WAl3 [I4/mmm] by GGA-PBEsol → lowest q = 0 optical phonon frequency ν_opt (minus sign if imaginary) 187.3 cm-1
ordered Sr0.5Ca0.5RhO3 [C2/m] by SevenNet-0 (machine-learned potential) → ΔHf -1.68 eV per atom
TiV2Ta3Ge3 [Amm2], [001], [100] shear strain component = +6.75% by MS1 → electronic density of states near the Fermi level (within about 0.2 eV) 0.576 states/eV per atom, spin polarization around the Fermi energy 41.58 %, maximum spin magnetic moment on a single atom 1.247 μ_B
FeSe [P63/mmc] by GGA-PBEsol (remark: not the ground state) → volume 14.8 Å^3/atom; vs experiment: volume 17.06 Å³/atom (diffraction)
Al2Ga3N3As2 [C2], -1.5% biaxial strain in the (001) plane by r²SCAN → volume 14.5 Å^3/atom
Hf4RuN4 [I4/m] by MACE-MPA-0 (machine-learned potential) → lowest q = 0 optical phonon frequency ν_opt (minus sign if imaginary) -72.98 cm-1
RuSn8 [P-62m] by AM05 → volume 24.7 Å^3/atom
C8H7NO2 [P2_1] by r²SCAN+D3(BJ) → volume 9.4 Å^3/atom; vs experiment: volume 9.86 Å³/atom (110 K, diffraction)
Ni3Al3Si [R-3m] by HSE06 → bulk modulus 159 GPa
HfZrIr6B [F-43m], +3% biaxial strain in the (001) plane by HSE06 → electronic density of states near the Fermi level (within about 0.2 eV) 0.311 states/eV per atom
indium(I) selenide [P6_3/mmc] by WC (remark: doubtful: it includes the strain energy of another functional's geometry) → energy difference ΔE with respect to the Pnnm phase -57.43 meV per atom
Nb5MoSi2 [P-4m2] by PET-OMat-S (machine-learned potential) → ΔHf -0.36 eV per atom
AuCu2GaTe4 [Amm2] by r²SCAN → electronic density of states near the Fermi level (within about 0.4 eV) 0.421 states/eV per atom
carbon disulfide [P4_2/mnm], under 0.5 GPa pressure by HSE06+D3 → calculated energy band gap 3.84 eV
Ag2CuSiSTe3 [Cm] by PET-MAD-S 1.6 (machine-learned potential) → lowest q = 0 optical phonon frequency ν_opt (minus sign if imaginary) 35.34 cm-1
Ti3Co2PtSi3 [Cm], uniaxial strain ε = +1% along [001] by CHGNet 0.3.0 (machine-learned potential) → strain energy 0.432 meV per atom, uniaxial tensile stress (negative in compression) 0.961 GPa